- K3NCl6 (space group C2/m): DFT-HSE06 calculated E_gap 3.80 eV
- BiC6F3 (space group P1), treated as non-magnetic: r2SCAN+rVV10 V/N 11.3 A^3/atom
- K2Y2GeTe5 (space group R3m): DFT-HSE06 calculated direct band gap 2.33 eV
- SrBiVO5 (space group P-1): DFT-r2SCAN calculated density 5.60 g cm⁻³, ΔE vs. competing phases -23 meV/atom, cohesive energy 5.39 eV per atom
- Zr2Mo3Al (space group P63/mmc): DFT-r2SCAN E_f -0.27 eV per atom
- Ti3B8P6 (space group P-3m1): DFT-PBE elastic shear modulus 102 GPa, Young modulus 256 GPa
- AgTi2VSe6 (space group P-31m): r2SCAN+rVV10 E_f -1.03 eV per atom
- cubic Na3Sb: DFT-PBE V/N 26.8 A^3/atom [measured: Na3Sb (P63/mmc): volume 29.48 Å³/atom (diffraction)]
- ZnNH (space group Cc): DFT-r2SCAN net spin moment 0.00 Bohr magnetons per atom
- ZrMn2Pt3Sb3 (space group C222): DFT-r2SCAN E_f -0.77 eV per atom
- Cr4O5 (space group I-4m2): DFT-r2SCAN V/N 10.5 A^3/atom
- Li3ZnGe (space group R3m): DFT-r2SCAN E_f -0.32 eV per atom